Calculations on EuBiW2O9 (Pnma) with PBE yield a Eu spin magnetic moment ms of 5.99 μ_B.
With PBE+D3, we obtain for A15 vanadium-gallium (Pm-3n, #223) a net magnetic moment μ of 0.1 μB per atom.
Experimentally, ZrB12 (Fm-3m) has a C11 of 443 GPa (low-temperature measurement) and a C12 of 129 GPa (low-temperature measurement). Calculations on zirconium dodecaboride (Fm-3m, #225) with r²SCAN+D3 yield an orientation-averaged shear modulus G of 221 GPa, an aggregate Young's modulus of 508 GPa, an effective isotropic Poisson ratio of 0.152, an elastic stiffness constant C11 of 457 GPa, an elastic stiffness constant C12 of 136 GPa and an elastic stiffness constant C13 of 136 GPa.
Calculations on sodium peroxide (P-62m, #189) with HSE06+D3 yield a theoretical band gap of 4.2 eV.